Crystal; Symmetry; System; Method; Remark; Result; measured
NiAs-type MnSb; -; -; LAK; -; "density of states within about 0.2 eV of the Fermi level 0.393 states/eV per atom; spin polarisation near the Fermi level 5.12 %; largest spin moment on one atom 3.707 μB"; ordered moment = 3.3 μB (NiAs type, powder, for Mn, 293 K, magnetic form factor extrapolated to zero scattering vector, neutron diffraction)
TiNb3Li4; Im-3m, cubic; ε_biax = -3% in the (111) plane; DFT (LDA); -; "density of states within about 0.2 eV of the Fermi level 0.521 states/eV per atom; energy relative to the unstrained cell 15.33 meV/atom; mean in-plane stress, positive in tension -5.440 GPa"; -
ordered CaCd0.5Zn0.5S2; P4/mmm, tetragonal; -; r²SCAN+D4; doubtful; density of states within about 0.2 eV of the Fermi level 0.022 states/eV per atom; -
Ni3Cu4; I4/mmm, tetragonal; at 12 GPa; DFT (r2SCAN); -; "density of states within about 0.2 eV of the Fermi level 0.726 states/eV per atom; spin polarisation near the Fermi level -41.88 %; largest spin moment on one atom 0.522 μB"; -
Tl2DyCuCl6; Fm-3m, cubic; in the unit cell of Cs2DyCuCl6; DFT (r2SCAN); -; "density of states within about 0.2 eV of the Fermi level 0.769 states/eV per atom; spin polarisation near the Fermi level -100 %; largest spin moment on one atom 4.667 μB"; -
PtIrSi2; Pmn2_1, orthorhombic; +2% biaxial strain in (001), no Poisson relaxation; DFT (LDA); -; "density of states within about 0.2 eV of the Fermi level 0.137 states/eV per atom; energy relative to the unstrained cell 17.87 meV/atom; mean in-plane stress, positive in tension 9.554 GPa"; -
Li2FeTe2; P-4m2, tetragonal; +1% biaxial strain in (001), no Poisson relaxation; DFT (LDA); not the ground state; "density of states within about 0.2 eV of the Fermi level 0.978 states/eV per atom; spin polarisation near the Fermi level -98.90 %; largest spin moment on one atom 3.167 μB"; -
CsCl-type CdY; -; -; DFT (r2SCAN); -; "density of states within about 0.2 eV of the Fermi level 0.855 states/eV per atom; mean Fermi velocity 4.292 10⁵ m/s"; -
LiHf5; P-62m, hexagonal; -; DFT-PBEsol; -; density of states within about 0.2 eV of the Fermi level 1.119 states/eV per atom; -
AuMn2VO4; Pmmm, orthorhombic; -; DFT (LDA); -; "density of states within about 0.2 eV of the Fermi level 0.538 states/eV per atom; spin polarisation near the Fermi level 33.53 %; largest spin moment on one atom 4.153 μB"; -
WTi; Imma, orthorhombic; -; WC; -; "density of states within about 0.2 eV of the Fermi level 1.185 states/eV per atom; mean Fermi velocity 3.395 10⁵ m/s"; -
rock-salt TiN; Fm-3m; -; DFT-PBE; -; "density of states within about 0.2 eV of the Fermi level 0.429 states/eV per atom; mean Fermi velocity 6.953 10⁵ m/s"; -
NiAs-type NbS; -; -; DFT-PBEsol; -; "density of states within about 0.2 eV of the Fermi level 1.315 states/eV per atom; mean Fermi velocity 2.889 10⁵ m/s"; -
face-centered cubic Ir; -; -; vdW-DF-cx; -; "density of states within about 0.2 eV of the Fermi level 0.910 states/eV per atom; mean Fermi velocity 8.033 10⁵ m/s; shear modulus (Hill average) 224.4 GPa; Young's modulus (Hill average) 560.7 GPa; elastic constant C11 593.2 GPa; elastic constant C12 263.4 GPa"; shear modulus = 210 GPa (fcc, 298 K, annealed), Young's modulus = 528 GPa, C11 = 590 GPa (fcc), C12 = 242 GPa (single crystal, 300 K)
ZnAl; Pm-3m, cubic; -; DFT (LDA); -; "density of states within about 0.2 eV of the Fermi level 0.348 states/eV per atom; mean Fermi velocity 16.69 10⁵ m/s"; -
YVSe4; P3m1, trigonal; -; DFT (LDA); doubtful; density of states within about 0.2 eV of the Fermi level 0.919 states/eV per atom; -
L10 FePd; -; -; DFT (r2SCAN); -; "density of states within about 0.2 eV of the Fermi level 0.615 states/eV per atom; spin polarisation near the Fermi level -59.61 %; largest spin moment on one atom 3.225 μB"; ordered moment = 3.01 μB (for Fe, extrapolated from room temperature to 0 K, by neutron diffraction)
fcc Ru; -; -; SCAN; -; "density of states within about 0.2 eV of the Fermi level 0.966 states/eV per atom; mean Fermi velocity 7.385 10⁵ m/s; shear modulus (Hill average) 207.7 GPa; Young's modulus (Hill average) 517.1 GPa; elastic constant C11 519.5 GPa; elastic constant C12 246.8 GPa"; Ru (P63/mmc): shear modulus = 172 GPa, Young's modulus = 413.7 GPa (annealed)
ordered Ta0.5Nb0.5S2; P-6m2, hexagonal; +2.4% biaxial strain in (0001), no Poisson relaxation; rev-vdW-DF2; -; "density of states within about 0.2 eV of the Fermi level 0.890 states/eV per atom; energy relative to the unstrained cell 18.25 meV/atom; mean in-plane stress, positive in tension 5.923 GPa"; -
SnNbS2Se2; P3m1, trigonal; at 2 GPa; r²SCAN+rVV10; -; density of states within about 0.2 eV of the Fermi level 0.499 states/eV per atom; -
Ti3WIrCu5; Amm2, orthorhombic; at 6 GPa; DFT (LDA); -; density of states within about 0.2 eV of the Fermi level 0.645 states/eV per atom; -
In2GaAs2Sb; P3m1; -; LAK; -; density of states within about 0.2 eV of the Fermi level 0.051 states/eV per atom; -
Hg3PSb; Pmm2, orthorhombic; -; DFT-PBEsol; -; density of states within about 0.2 eV of the Fermi level 0.348 states/eV per atom; -
inverse perovskite Sc3InN; -; -; DFT (r2SCAN); -; density of states within about 0.2 eV of the Fermi level 0.475 states/eV per atom; -